DFT results

Task: estimate the optB88-vdW result for C5HfSi4 [P3m1].
Answer: electron effective mass m* 0.65 m_0

Task: estimate the GGA-PBEsol result for MoNiSe6Sr2 [Fm-3m].
Answer: heat of formation -0.71 eV per atom

Q: What does GGA-PBEsol give for Ge3Sn [P-3m1] (+4.5% biaxial strain in the (0001) plane) (remark: without LO-TO splitting)?
A: The highest-frequency Γ mode without LO–TO splitting is 253 cm⁻¹.

Task: estimate the GGA-PBEsol result for CuAlO2 [R-3m].
Answer: density ρ 5.523 g/cm3, nearest-neighbor distance averaged over all atoms 2.015 Å, lattice parameter a 2.805 Å, c-axis length 16.22 Å and average Cu-site bond length (6 nearest neighbors) 2.350 Å
In experiments on it, the density is 5.104 g/cm³ (rhombohedral, X-ray) and a = 2.856, c = 16.94 Å (295 K, powder X-ray diffraction).

Task: estimate the PBE+U result for F4FeMg [Cmmm] (-1.5% uniaxial strain along [001]).
Answer: mean atomic volume 11.9 Å3/atom

Q: What does GGA-PBEsol give for cuprite (Cu2O)?
A: The isotropic Poisson ratio (VRH) is 0.480 and the longitudinal sound speed in the polycrystalline material is 4.681 km s⁻¹.
Measurements on Cu2O (Pn-3m) find a Poisson's ratio of 0.453 (Cu2O type, 293 K, Hill average from single-crystal elastic constants, ultrasonic pulse) and a longitudinal speed of sound of 4.5 km/s (single crystal).

Q: What does GGA-PBE give for a sheet of Ga2SSe (remark: doubtful)?
A: The electron affinity (EA) is 3.87 eV.

Task: estimate the GGA-PBE result for C2SiTa [P-4m2].
Answer: heat of formation 0.19 eV per atom

Task: estimate the GGA-PBEsol result for AgIn [P-6m2] (+2% uniaxial strain along [11-20]).
Answer: mean atomic volume 20.0 Å3/atom

Task: estimate the DFT-LDA result for GeSi [R-3m] (+1.5% uniaxial strain along [0001], other dimensions held) (remark: doubtful: the gap is so narrow that the bands may be inverted).
Answer: electron effective mass m* 0.18 m_0

Task: estimate the DFT-LDA result for O2Zr [C2/m].
Answer: calculated smallest valence-to-conduction band gap at the same k-point 4.543 eV
In experiments on O2Zr (monoclinic, P21/c), the smallest direct gap is 5.3 eV (electron energy loss spectroscopy).

Q: What does GGA-PBE give for N3Ti2Zr [P-3m1] (+0.75% uniaxial strain along [0001])?
A: The mean atomic volume is 10.5 Å3/atom.

Q: What does PBE+D3(BJ) give for CuZnAs [F-43m] (-2% biaxial strain in the (001) plane)?
A: The mean density of states in a window of roughly ±0.2 eV centred on E_F is 0.119 states/eV per atom.

Task: estimate the WC result for AlO3Y [Imma] (at 2 GPa).
Answer: calculated energy band gap 4.36 eV

Task: estimate the GGA-PBE result for Al3As3GaP [R3m] (-2% biaxial strain in the (0001) plane).
Answer: strain along the (0001) plane normal 0.987 %

Q: What does GFN1-xTB (tight binding) give for PbSi9 [I-4] (+1.8% shear strain between [110] and [001])?
A: The strain energy is 1.188 meV/atom and the stress in shear is 0.901 GPa.